DFT results

triclinic silver dimolybdate, Mg dopant on an Ag site (Mg(Ag)) (5-fold site), substitution level 1/8; HSE06; calculated maximum bandgap in the neighbourhood of the Fermi energy 2.523 eV; calculated gap between the highest occupied and lowest unoccupied levels 0.000 eV; vs observed: undoped Ag2Mo2O7 (P-1): band gap 2.63 eV (diffuse reflectance)
monoclinic Cr5TlS8 (C2/m, monoclinic), neutral S vacancy (V(S)) (site 1 of 4), 28-atom supercell; HSE06 (remark: not the ground state); calculated maximum bandgap in the neighbourhood of the Fermi energy 0.677 eV; calculated gap between the highest occupied and lowest unoccupied levels 0.238 eV; net μ_spin per cell 32 Bohr magnetons; highest spin moment of any atom 3.331 Bohr magnetons
tetragonal AlGa2InSb4 (P-42m, tetragonal), Sn dopant on a Ga site (Sn(Ga)), substitution level 1/8; HSE06; calculated maximum bandgap in the neighbourhood of the Fermi energy 0.513 eV; calculated gap between the highest occupied and lowest unoccupied levels 0.000 eV
AgCu2PS4 (Pmn21); HSE06; calculated maximum bandgap in the neighbourhood of the Fermi energy 2.492 eV; calculated gap between the highest occupied and lowest unoccupied levels 2.492 eV
orthorhombic ZnSiN2 (Pna21), Mo substituting for Si, 1 in 8; DD-r2SCANH; calculated maximum bandgap in the neighbourhood of the Fermi energy 3.002 eV; calculated gap between the highest occupied and lowest unoccupied levels 3.002 eV; net μ_spin per cell 2 Bohr magnetons; highest spin moment of any atom 1.149 Bohr magnetons
monoclinic GaInScN3 (Cc, monoclinic), Y dopant on a Sc site (Y(Sc)), substitution level 1/6; r2SCAN+D3(BJ); calculated maximum bandgap in the neighbourhood of the Fermi energy 2.426 eV; calculated gap between the highest occupied and lowest unoccupied levels 2.426 eV
trigonal Pd2MnO6 (P-31m, trigonal), neutral O vacancy (V(O)), 27-atom supercell; DD-RSH-CAM; calculated maximum bandgap in the neighbourhood of the Fermi energy 1.109 eV; calculated gap between the highest occupied and lowest unoccupied levels 1.109 eV; net μ_spin per cell 9 Bohr magnetons; highest spin moment of any atom 3.205 Bohr magnetons
orthorhombic PtFeTi2Sb2 (Fdd2, orthorhombic); LDA; calculated maximum bandgap in the neighbourhood of the Fermi energy 0.791 eV; calculated gap between the highest occupied and lowest unoccupied levels 0.791 eV
CaSiF6 (Fm-3m); DSH; calculated maximum bandgap in the neighbourhood of the Fermi energy 14.70 eV; calculated gap between the highest occupied and lowest unoccupied levels 14.70 eV
monoclinic AlAsSe3 (C2/m, monoclinic); rVV10; calculated maximum bandgap in the neighbourhood of the Fermi energy 0.599 eV; calculated gap between the highest occupied and lowest unoccupied levels 0.599 eV
cubic Fr4ClBr3 (Pm-3m, cubic), Te dopant on a Br site (Te(Br)), substitution level 1/12; DD-r2SCANH (remark: doubtful); calculated maximum bandgap in the neighbourhood of the Fermi energy 3.313 eV
trigonal Sn4ZrS6Se4 (P3m1, trigonal), P dopant on a S site (P(S)) (site 4 of 6), substitution level 1/18; HSE06+D3(BJ); calculated maximum bandgap in the neighbourhood of the Fermi energy 0.846 eV; calculated gap between the highest occupied and lowest unoccupied levels 0.846 eV; net μ_spin per cell 1 Bohr magnetons; highest spin moment of any atom 0.443 Bohr magnetons
SrCaZnPAs (Cmc21); DD-r2SCANH+SOC; calculated maximum bandgap in the neighbourhood of the Fermi energy 1.616 eV; calculated gap between the highest occupied and lowest unoccupied levels 1.616 eV
Y2Si2O7 (P21/m), Ge substituting for O (site 3 of 5), 1 in 28; HSE06; calculated maximum bandgap in the neighbourhood of the Fermi energy 1.884 eV; calculated gap between the highest occupied and lowest unoccupied levels 1.683 eV
PdPt3Se8, two-dimensional structure; HSE06; calculated maximum bandgap in the neighbourhood of the Fermi energy 1.418 eV; calculated gap between the highest occupied and lowest unoccupied levels 1.418 eV
orthorhombic magnesium orthosilicate (Mg2SiO4) (Cmc21, orthorhombic), Sn dopant on a Mg site (Sn(Mg)) (4-fold site), substitution level 1/20; r²SCAN (remark: doubtful: the cell isn't fully relaxed); calculated maximum bandgap in the neighbourhood of the Fermi energy 2.887 eV; calculated gap between the highest occupied and lowest unoccupied levels 2.887 eV; vs observed: undoped Mg2SiO4 (forsterite, Pnma): band gap 8.8 eV
3R-CuLaO2; DD-RSH-CAM; calculated maximum bandgap in the neighbourhood of the Fermi energy 4.780 eV; calculated gap between the highest occupied and lowest unoccupied levels 4.780 eV
chalcopyrite ZnSnP2 (I-42d), Ti substituting for Sn, 1 in 10; PBEsol; calculated maximum bandgap in the neighbourhood of the Fermi energy 0.752 eV; calculated gap between the highest occupied and lowest unoccupied levels 0.752 eV; vs observed: undoped ZnSnP2 (I-42d): band gap 1.68 eV
PbZr3O7 (P21/m), P substituting for O (site 6 of 7), 1 in 28; DD-RSH-CAM (remark: doubtful); calculated maximum bandgap in the neighbourhood of the Fermi energy 2.599 eV
ilmenite-type ZnTiO3 (R-3), V substituting for Zn, 1 in 14; HSE06; calculated maximum bandgap in the neighbourhood of the Fermi energy 2.839 eV; calculated gap between the highest occupied and lowest unoccupied levels 1.849 eV; net μ_spin per cell 3 Bohr magnetons; highest spin moment of any atom 2.313 Bohr magnetons; vs observed: undoped ZnTiO3 (R-3): band gap 3.06 eV
tetragonal AuRb5O2Po (P4/mmm, tetragonal), neutral Po vacancy (V(Po)), 36-atom supercell; PBEsol0; calculated maximum bandgap in the neighbourhood of the Fermi energy 1.478 eV; calculated gap between the highest occupied and lowest unoccupied levels 0.986 eV
tetragonal Mg2NaCsSb2 (P4mm, tetragonal), Bi dopant on a Sb site (Bi(Sb)) (site 2 of 2), substitution level 1/8; HSE06; calculated maximum bandgap in the neighbourhood of the Fermi energy 1.317 eV; calculated gap between the highest occupied and lowest unoccupied levels 1.317 eV
ilmenite-type ZnSnO3 (R-3), Se substituting for Sn, 1 in 8; DD-r2SCANH; calculated maximum bandgap in the neighbourhood of the Fermi energy 3.431 eV; calculated gap between the highest occupied and lowest unoccupied levels 3.431 eV; vs observed: undoped ZnSnO3 (R-3): optical gap 3.7 eV (at an unstated temperature, by optical absorption)
mcbirneyite (copper(II) orthovanadate), Sb dopant on a vanadium site (Sb(V)), substitution level 1/4; HSE06; calculated maximum bandgap in the neighbourhood of the Fermi energy 3.071 eV; calculated gap between the highest occupied and lowest unoccupied levels 3.071 eV; net μ_spin per cell 6 Bohr magnetons; highest spin moment of any atom 0.770 Bohr magnetons; vs observed: undoped Cu3V2O8 (P-1): band gap 2.18 eV (powder, diffuse reflectance)
monoclinic CrBa5N5 (C2/m, monoclinic), La dopant on a Ba site (La(Ba)) (site 2 of 4), substitution level 1/20; PBEsol (remark: doubtful: the moment doesn't fit the electron count, so bands are partly filled on this k-mesh); calculated maximum bandgap in the neighbourhood of the Fermi energy 0.446 eV; calculated gap between the highest occupied and lowest unoccupied levels 0.000 eV
trigonal MnRa2F6 (P-3m1, trigonal), neutral interstitial H atom (H(i)), 27-atom supercell; RS-DDH; calculated maximum bandgap in the neighbourhood of the Fermi energy 6.053 eV; calculated gap between the highest occupied and lowest unoccupied levels 6.053 eV; net μ_spin per cell 16 Bohr magnetons; highest spin moment of any atom 4.642 Bohr magnetons
InGaPAs (P-4m2); TASK; calculated maximum bandgap in the neighbourhood of the Fermi energy 1.482 eV; calculated gap between the highest occupied and lowest unoccupied levels 1.482 eV
spinel ZnGa2O4 (Fd-3m), Hf substituting for Zn, 25% Hf; PBEsol; calculated maximum bandgap in the neighbourhood of the Fermi energy 2.101 eV; calculated gap between the highest occupied and lowest unoccupied levels 0.000 eV
PbCd3Se2Te2 (Cm), Cl substituting for Se (4-fold site), 1 in 8; PBEsol; calculated maximum bandgap in the neighbourhood of the Fermi energy 0.789 eV; calculated gap between the highest occupied and lowest unoccupied levels 0.000 eV
rhombohedral Al3In3PAs5 (R3, rhombohedral), neutral P antisite on the Al site (P(Al)) (site 2 of 3), 24-atom supercell; r2SCANh; calculated maximum bandgap in the neighbourhood of the Fermi energy 0.655 eV; calculated gap between the highest occupied and lowest unoccupied levels 0.655 eV
monoclinic Zn2Hg2STe3 (Cm, monoclinic); HSE06; calculated maximum bandgap in the neighbourhood of the Fermi energy 0.658 eV; calculated gap between the highest occupied and lowest unoccupied levels 0.658 eV
tetragonal AlGaSb2 (I-42d, tetragonal), As dopant on a Sb site (As(Sb)), substitution level 1/16; GW (G₀W₀@HSE06); calculated maximum bandgap in the neighbourhood of the Fermi energy 1.313 eV; calculated gap between the highest occupied and lowest unoccupied levels 1.313 eV